{"formula": "trigonal intermetallic TiTa2Ru6Al3", "sg": "P-3m1", "xc": "LDA", "mean density of states in a window of roughly ±0.4 eV centred on E_F [states/eV per atom]": 0.510}
{"formula": "trigonal intermetallic PdAu3In3Sn3", "sg": "P3m1", "case": "neutral Pd on the Sn site (6-fold site), supercell size: 30 atoms", "xc": "PBEsol", "remark": "doubtful", "mean density of states in a window of roughly ±0.4 eV centred on E_F [states/eV per atom]": 0.381}
{"formula": "AlB2-type CrB2", "sg": "P6/mmm", "experiment": "ordered moment 0.5 μB (hexagonal C32 (AlB2-type), single crystal, for Cr, neutron scattering)", "xc": "HSE06", "mean density of states in a window of roughly ±0.4 eV centred on E_F [states/eV per atom]": 0.173, "spin polarization ratio near the Fermi energy [%]": 16.19, "highest spin moment of any atom [Bohr magnetons]": 2.434}
{"formula": "BaBi4O6Cl2", "sg": "I4/mmm", "case": "neutral Bi vacancy (site 1 of 2), 26-atom cell", "xc": "HSE06+D3(BJ)", "mean density of states in a window of roughly ±0.4 eV centred on E_F [states/eV per atom]": 0.509}
{"formula": "Pt2Pd5Al", "sg": "Pbam", "xc": "PBEsol", "mean density of states in a window of roughly ±0.4 eV centred on E_F [states/eV per atom]": 1.035}
{"formula": "Pd20Te7", "sg": "R-3", "case": "Fe substituting for Pd (site 1 of 4), 1 in 20", "xc": "LDA", "mean density of states in a window of roughly ±0.4 eV centred on E_F [states/eV per atom]": 0.522, "spin polarization ratio near the Fermi energy [%]": -16.48, "net spin magnetisation per cell [Bohr magnetons]": 3.214, "highest spin moment of any atom [Bohr magnetons]": 2.883}
{"formula": "rhombohedral Nb6C3N", "sg": "R3", "case": "P atom occupying a C lattice site (site 1 of 3), 1 in every 12 substituted", "xc": "HSE06", "mean density of states in a window of roughly ±0.4 eV centred on E_F [states/eV per atom]": 0.345}
{"formula": "monoclinic intermetallic Ti2NbPd8", "sg": "C2/m", "xc": "r2SCAN", "mean density of states in a window of roughly ±0.4 eV centred on E_F [states/eV per atom]": 0.543}